DFT results

According to PBEsol, aluminum monoxycarbide (Al2CO) (space group No. 115) ((001) biaxial strain, ε = +3%) has a calculated minimum vertical band gap of 1.637 eV.

At the LC-ωPBE level, zinc-blende Si0.5Ge0.5 ((111) biaxial strain, ε = +3.6%) shows a calculated minimum vertical band gap of 6.731 eV, a total energy per atom referenced to zero strain of 39.48 meV atom⁻¹ and a mean in-plane normal stress in the tension-positive convention of 8.544 GPa.

At the HSE06 level, SnPtZr (space group No. 216) (-3% strain applied along the [001] axis) shows a calculated minimum vertical band gap of 2.042 eV, a total energy per atom referenced to zero strain of 11.04 meV atom⁻¹ and a uniaxial tensile stress (negative in compression) of -5.523 GPa.

According to r²SCAN0, Be4RbAs3 (space group No. 123) (cell parameters taken from KBe4As3) has a calculated minimum vertical band gap of 2.347 eV.

As measured, HInO2 (Pmn21) has an optical gap of 3.7 eV (at an unstated temperature, by diffuse reflectance, on a powder). At the r²SCAN level, HInO2 (space group No. 160) shows a calculated minimum vertical band gap of 2.838 eV.

According to B1WC, MgZn2WP4 (space group I-42m) (remark: doubtful) has a calculated minimum vertical band gap of 0.567 eV.

According to RS-DDH, calcium squarate (CaC4O4) (space group No. 141) has a calculated minimum vertical band gap of 7.152 eV.

According to PBEsol, Ga6InP7 (space group No. 44) ((001) biaxial strain, ε = +1.6%) has a calculated minimum vertical band gap of 1.323 eV.

At the HSE06 level, CsHO (space group No. 36) (cell parameters taken from FrHO) shows a calculated minimum vertical band gap of 5.119 eV.

According to PBEsol, CdSrO2 (space group No. 166) has a calculated minimum vertical band gap of 2.170 eV.

In experiments on Mg0.25Zn0.75Te (alloy, F-43m), the band gap is 2.4 eV (UV-vis-NIR transmittance). At the DD-r²SCANH level, ordered Mg0.25Zn0.75Te (space group No. 115) shows a calculated minimum vertical band gap of 2.778 eV.

According to LC-ωPBE, Rb3OI (space group No. 221) has a calculated minimum vertical band gap of 6.880 eV.

At the HSE06 level, BeHF (space group No. 24) ((100) in-plane biaxial strain of -3%, no out-of-plane cell relaxation) shows a calculated minimum vertical band gap of 8.156 eV.

At the HSE06 level, CuSbTe (space group No. 15) shows a calculated minimum vertical band gap of 0.309 eV.

According to HSE06, AgYSe2 (space group No. 10) has a calculated minimum vertical band gap of 2.550 eV.

According to PBEsol, anti-Ruddlesden–Popper Ca4As2O (space group I4/mmm) has a calculated minimum vertical band gap of 1.333 eV.

According to HSE06, Y4C3 (space group I-43d) has a calculated minimum vertical band gap of 1.156 eV.

At the GW (G0W0@PBE) level, CaY2SnO6 (space group R3) shows a calculated minimum vertical band gap of 5.431 eV.

At the HSE06 level, ordered CdS0.25Se0.75 (space group No. 6) ((001) biaxial strain, ε = +1.6%) shows a calculated minimum vertical band gap of 1.518 eV, a total energy per atom referenced to zero strain of 3.330 meV atom⁻¹ and a mean in-plane normal stress in the tension-positive convention of 1.186 GPa.

At the M11 level, Ca2SrSe3 (space group No. 164) shows a calculated minimum vertical band gap of 8.388 eV.

At the RS-DDH level, ordered Mg0.75Zn0.25O (space group No. 44) shows a calculated minimum vertical band gap of 5.642 eV.

At the HISS level, Al3Ga2InAs4Sb2 (space group No. 8) (+3% strain applied along the [100] axis) shows a calculated minimum vertical band gap of 1.071 eV, a total energy per atom referenced to zero strain of 7.391 meV atom⁻¹ and a uniaxial tensile stress (negative in compression) of 3.109 GPa.

In the lab, unstrained CdS (sphalerite, F-43m) shows a band gap of 2.42 eV (298 K). At the HSE06 level, zinc-blende cadmium(II) sulfide ((110) in-plane biaxial strain of +1%, no out-of-plane cell relaxation) shows a calculated minimum vertical band gap of 1.823 eV.

According to B1WC, SiSSe (space group Ima2) (-1% biaxial strain in the (010) plane) has a calculated minimum vertical band gap of 3.831 eV.

According to HLE17, GaPSe4 (space group No. 112) (1 GPa) has a calculated minimum vertical band gap of 2.011 eV.

At the EV93 level, LiZnPSe4 (space group I-4) shows a calculated minimum vertical band gap of 2.444 eV.

At the PBEsol+D3(BJ) level, Sn3SiO8 (space group Immm) shows a calculated minimum vertical band gap of 1.295 eV.

According to rMGGAC, Al2CS (space group No. 122) has a calculated minimum vertical band gap of 2.370 eV.

At the PBEsol level, smithsonite (zinc carbonate) (space group No. 167) ((11-20) biaxial strain, ε = -1%) shows a calculated minimum vertical band gap of 4.607 eV.

At the rSCAN level, Ca4PSbO (space group No. 107) shows a calculated minimum vertical band gap of 1.664 eV.

At the r²SCAN+D3(BJ) level, IrSF (space group P3m1) shows a calculated minimum vertical band gap of 2.267 eV.

At the vdW-DF3-opt2 level, Ge2N2O (space group No. 36) shows a calculated minimum vertical band gap of 2.771 eV.